Simulation summary

Calculations on Tl2CuCl2Br2 (I4/mmm) (+2% biaxial strain in the (110) plane) with DFT-r2SCAN yield an average volume per atom of 28.3 A^3/atom.

Calculations on the tantalum selenide Ta2Se3 (P21/m, monoclinic) (+1% strain applied along the [100] axis) with PET-OMAD-S (machine-learned potential) yield an average volume per atom of 19.5 A^3/atom.

Experimentally, KSnAs (P63mc) has a volume of 31.13 Å³/atom (diffraction). With DFT-r2SCAN, we obtain for KSnAs (P63mc) an average volume per atom of 31.7 A^3/atom.

With vdW-DF-C09, we obtain for CsSbN2 (Fd-3m, cubic) (at 4 GPa) an average volume per atom of 21.8 A^3/atom.